Simulation summary

Task: estimate the MS2 result for In$_3$Al$_2$GaP$_3$As$_3$ (Cm, no. 8).
Answer: calculated smallest direct gap 1.516 eV

Q: What does DFT (LDA) give for an ultrathin sheet of ordered WSe$_{1.5}$S$_{0.5}$ (Cm, no. 8) (2-layer)?
A: The calculated smallest direct gap is 1.288 eV.

Task: estimate the HSE06@PBE result for an ultrathin sheet of brucite (H$_2$MgO$_2$) (1L).
Answer: calculated smallest direct gap 4.973 eV

Q: What does HSE06@PBE give for ordered Ga$_{0.5}$Al$_{0.5}$N(11-20) surface (P3m1, no. 156) (6.3 Å slab)?
A: The calculated smallest direct gap is 3.413 eV.

Task: estimate the hybrid DFT (HSE06) result for potassium trichlorocadmate(0 1 0) surface (Pnma, no. 62) (4.1 Å slab).
Answer: calculated smallest direct gap 5.625 eV

Q: What does DFT (PBEsol) give for ordered Sn$_{0.25}$Si$_{0.25}$Ge$_{0.5}$(11-20) surface (P3m1, no. 156) (d$_{slab}$ = 6.2 Å, hydrogen termination)?
A: The calculated smallest direct gap is 2.019 eV.

Task: estimate the PBE0@PBE result for an ultrathin sheet of ordered InTe$_{0.5}$Se$_{0.5}$ (R3m, no. 160) (2-layer).
Answer: calculated smallest direct gap 2.017 eV

Task: estimate the DFT (PBE) result for Ba$_2$PtH$_6$(1 1 0) surface (Cmce, no. 64) (8.2 Å slab).
Answer: calculated smallest direct gap 2.147 eV

Task: estimate the DFT (LDA) result for GeSi$_5$(0 1 0) surface (Imm2, no. 44) (d$_{slab}$ = 11.6 Å, hydrogen termination).
Answer: calculated smallest direct gap 0.845 eV

Task: estimate the HSE03 result for an ultrathin sheet of BiSbSeTe$_2$ (P2/m, no. 10) (2-layer).
Answer: calculated smallest direct gap 0.760 eV

Q: What does HSE06@PBE give for bismuth triselenide (Pnma, no. 62)?
A: The calculated smallest direct gap is 1.457 eV.
As measured, Bi2Se3 (tetradymite type, R-3m) has a band gap of 0.28 eV.

Task: estimate the HSE06@PBE result for ordered Ge$_{0.8}$Si$_{0.2}$(1 0 0) surface (C2/m, no. 12) (d$_{slab}$ = 17.4 Å, hydrogen termination).
Answer: calculated smallest direct gap 1.419 eV
As measured, Ge0.8Si0.2 (hexagonal (lonsdaleite, 2H) random alloy, P63/mmc) has a band gap of 0.57 eV (nanostructure, 4 K, photoluminescence).

Task: estimate the DFT (PBE) result for rock-salt rubidium bromide(1 1 0) surface (Fm-3m, no. 225) (14.9 Å slab).
Answer: calculated smallest direct gap 3.694 eV
Experimentally, bulk RbBr (Fm-3m) has a band gap of 7.5 eV (at an uncertain temperature).

Task: estimate the HSE03 result for bismuth oxysulphide(1 0 0) surface (I4/mmm, no. 139) (7.6 Å slab).
Answer: calculated smallest direct gap 2.384 eV

Task: estimate the optB88-vdW result for rhombohedral GeBiSbTe4 (R3m).
Answer: calculated smallest direct gap 0.433 eV
In experiments on GeBiSbTe4 (trigonal, R-3m), the band gap is 0.2 eV.

Task: estimate the DFT (LDA) result for BeSnAs$_2$(11-20) surface (R3m, no. 160) (4.0 Å slab).
Answer: calculated smallest direct gap 1.039 eV

Q: What does HSE06@PBE give for an ultrathin sheet of aluminum oxide chloride (Pmmn, no. 59) (3-layer)?
A: The calculated smallest direct gap is 7.432 eV.

Q: What does r2SCAN+rVV10 give for an ultrathin sheet of rhombohedral dibismuth tritelluride (1L)?
A: The calculated smallest direct gap is 1.481 eV.
Experiment gives bulk Bi2Te3 (R-3m) a smallest direct gap of 0.18 eV.

Q: What does HSE06@PBE give for berndtite (stannic sulfide) (P-3m1, no. 164)?
A: The calculated smallest direct gap is 2.594 eV.
Experimentally, it has a smallest direct gap of 2.88 eV (CdI2 type, single crystal, forbidden direct transitions, optical absorption).

Task: estimate the DFT (PBEsol) result for lutetium orthoniobate(0 0 1) surface (P2/c, no. 13) (5.2 Å slab).
Answer: calculated smallest direct gap 3.984 eV

Q: What does HSE03 give for wolframite-type scandium orthotantalate(0 0 1) surface (P2/c, no. 13) (7.6 Å slab)?
A: The calculated smallest direct gap is 4.235 eV.

Task: estimate the RPBE result for ZrSSe (Imma, no. 74) (remark: doubtful: the gap is so narrow that the bands may be crossed or inverted).
Answer: calculated smallest direct gap 0.115 eV

Task: estimate the DFT (PBEsol) result for c-sodium tetrathiophosphate(0 0 1) surface (13.8 Å slab).
Answer: calculated smallest direct gap 2.397 eV
In the lab, bulk Na3PS4 (P-421c) shows a band gap of 4.05 eV (powder, UV-vis diffuse reflectance).

Task: estimate the DFT (PBEsol) result for orthorhombic strontium zirconium oxide(1 0 0) surface (Pnma, no. 62) (11.6 Å slab).
Answer: calculated smallest direct gap 3.590 eV